First-principles data

With vdW-DF3-opt2, we obtain for tolbachite (CuCl2) (space group C2/m) (remark: in its own antiferromagnetic order) a magnetic moment per atom of 0.00 Bohr magnetons per atom.

With PBEsol, at 300 K with vibrations, on the crystal relaxed again in that, we obtain for cubic diamond (carbon) an average volume per atom of 5.7 Å^3/atom. Measurements on it find a volume of 5.67 Å³/atom (323 K, diffraction).

Calculations on LaAl (space group Cmcm) with SCAN yield a formation energy from the elements of -0.46 eV per atom.

Calculations on wolframite-type manganese tungsten oxide with optB88-vdW yield a bulk modulus of 131 GPa. In experiments on it, the bulk modulus is 131 GPa (single crystal, high-pressure single-crystal diffraction of Macavei and Schulz).